K2ZrF6 (Cmcm): calculated and measured properties

### Volume
| source | value | notes |
|---|---|---|
| r2SCAN meta-GGA | 14.37 Å³/atom | calculated |
| lab | 14.46 Å³/atom | diffraction |

### Density
| source | value | notes |
|---|---|---|
| r2SCAN meta-GGA | 3.64 g/cm³ | calculated |
| lab | 3.58 g/cm³ | orthorhombic |